Compound & Symmetry & System & Method & Remark & Result & lab value \\
\hline
FeCoB2 & Pmn21 & (100) surface, 6.0 Å film & PBEsol & - & E$_{vac}$ − E$_F$ 5.15 eV & - \\
ordered Mg$_{0.5}$Zn$_{0.5}$Se & - & film, in (11$\bar{2}$0) orientation,, ≈8-Å-thick layer, film plane {110} in the underlying cubic frame, outermost Se exchanged for Te & PBE+D3 & - & ionization potential (IP) 5.81 eV & - \\
indium(II) sulfide & P$\bar{6}$m2 & 2D sheet, number of layers: 2 & PBE+D3(BJ) & - & ionization potential (IP) 6.10 eV & - \\
SnSi7C8 & F-43m & - & LDA & - & cell parameter a 8.831 Å & - \\
Ni$_3$Pd$_2$ & I4/mmm & - & PBE & - & net spin moment 0.51 μ_B/atom & - \\
InGa3S6 & R3 & Ge substituting for In, 1 in 4 & PBE & - & cell parameter a 6.312 Å; lattice parameter c 17.08 Å; average bond length at the dopant site (6 nearest neighbors) 2.558 Å; relative change in mean atomic volume -0.434 % & - \\
Sr$_2$Ag$_2$AsPb (11$\bar{2}$0) surface & P$\bar{6}$m2 & 4.7-Å-thick slab & PBE+D3(BJ) & - & average DOS within approximately ±0.2 eV of the Fermi level 0.960 states/eV per atom & - \\
ordered Sn$_{0.5}$Ge$_{0.5}$Se & - & 2D sheet & HSEsol & doubtful & E$_{vac}$ − E$_{CBM}$ 3.72 eV & - \\
ordered W$_{0.5}$Mo$_{0.5}$O$_3$ & Amm2 & Nb$_\text{Mo}$ center, 1 out of 4 & PBE & - & cell parameter a 7.529 Å; unit-cell parameter b 5.541 Å; lattice parameter c 5.577 Å; average bond length at the dopant site (4 nearest neighbors) 1.902 Å; relative change in mean atomic volume 0.382 % & - \\
molybdenum mononitride & P6$_3$/mmc & W$_\text{Mo}$ center (site 2 of 2), doped with 6.25% tungsten & PBE & - & average DOS within approximately ±0.4 eV of the Fermi level 0.442 states/eV per atom & - \\
1T-tantalum(IV) sulfide & P$\bar{3}$m1 & 2D sheet, number of layers: 4 & LDA & - & E$_{vac}$ − E$_F$ 5.36 eV & TaS2 (P-3m1): work function = 5.2 eV \\
ZrHf$_2$Se$_4$Te$_2$ & C2/m & 2D sheet, number of layers: 2 & vdW-DF-cx & - & computed E$_{gap}$ 0.00 eV & - \\
Ge$_7$C & P$\bar{4}$3m & - & PBE & - & empirical-model Hv 7.114 GPa; polycrystalline P-wave velocity 5.107 km/s; shear sound speed (polycrystalline) 2.999 km/s; Debye temperature (elastic) 360.9 K & - \\
Zn$_8$Cd$_2$Te$_3$S$_3$Se$_4$ & Pm & - & PBEsol & doubtful: it includes the strain energy of another functional's geometry & ΔH$_{mix}$ relative to CdZn$_4$S$_3$Se$_2$ (Cm) and CdZn$_4$Te$_3$Se$_2$ (Cm) 8.374 meV per atom & - \\
CuAgLi$_4$Sb$_2$ & R3m & - & PBE & - & computed min. direct gap 0.384 eV & - \\
TiSiCO6 & P2 & - & LDA+U & doubtful: it includes the strain energy of another functional's geometry & ΔH$_{mix}$ relative to TiSi$_2$O$_6$ (C222) and TiC$_2$O$_6$ (C222) 1.519 meV per atom & - \\
tetragonal stannous oxide & - & 2D sheet, number of layers: 3 & LDA & - & cleavage energy 0.60 J/m2 & - \\
Ti2VS4Se2 & P3m1 & - & PBE+D3(BJ) & - & cell parameter a 3.347 Å; lattice parameter c 16.95 Å & - \\
ordered GeTe$_{0.5}$Se$_{0.5}$ & Pm & - & LDA & - & V/N 24.0 Å³/atom & - \\
tetragonal tin monophosphide (110) surface & - & 8.1-Å-thick slab & LDA & doubtful: it includes the strain energy of another functional's geometry & surface energy per unit area 0.69 J/m2 & - \\
In2Ga2AlP5 & R3m & (11-20) surface, 7.9 Å film & r²SCAN & - & ionization potential (IP) 5.62 eV & - \\
Zn3S2Se & P3m1 & neutral S-on-Zn antisite (site 5 of 6), 36-atom cell & HSE06@PBE & - & computed widest band gap in the vicinity of the Fermi level 1.966 eV; computed HOMO-LUMO energy gap ΔE$_{HL}$ 1.966 eV & - \\
α-MnTe & P63/mmc & (10-10) surface, 14.6 Å film & PBE & not the ground state & average DOS within approximately ±0.2 eV of the Fermi level 0.619 states/eV per atom; DOS spin polarization near E$_F$ 9.20 %; largest local magnetic moment (spin contribution) 3.881 Bohr magnetons & - \\
Te$_{11}$Se & C2 & - & r2SCAN+D3(BJ)-ATM & - & mixing enthalpy (reference states: Te and Se, both in space group P3121) 0.370 meV per atom & - \\
ZrSc5GaTe2 & Amm2 & - & PET-OMat-S (machine-learned potential) & - & incompressibility 74 GPa & - \\
zinc blende cadmium(II) selenide (110) surface & F$\bar{4}$3m & 4.4-Å-thick slab & HSE06@PBE & - & computed min. direct gap 2.655 eV & bulk CdSe (zincblende, F-43m): band gap = 1.7 eV (300 K) \\
WHfO$_4$ & P$\bar{1}$ & - & r²SCAN & doubtful: it includes the strain energy of another functional's geometry & formation enthalpy -2.68 eV atom⁻¹ & - \\
NiPt$_5$VHfSi$_8$ & Pm & - & SevenNet-l3i5 (machine-learned potential) & - & formation enthalpy -0.62 eV atom⁻¹ & - \\
ZrSiC$_2$ & R3m & Ga$_\text{Si}$ center, 1 out of 7 & r²SCAN & - & cell parameter a 3.335 Å; lattice parameter c 16.84 Å; average bond length at the dopant site (4 nearest neighbors) 2.153 Å; relative change in mean atomic volume 1.248 % & - \\
hafnium orthosilicate (010) surface & Cmmm & 16.3-Å-thick slab & HSE06@PBE & - & computed E$_{gap}$ 3.35 eV & bulk HfSiO4 (amorphous): band gap = 6.0 eV \\
ZnCdMg$_2$S$_3$O & Pm & - & PBEsol & - & incompressibility 73 GPa & - \\
orthorhombic KCNS (010) surface & - & 13.1-Å-thick slab & r2SCAN+rVV10 & - & surface energy per unit area 0.30 J/m2 & - \\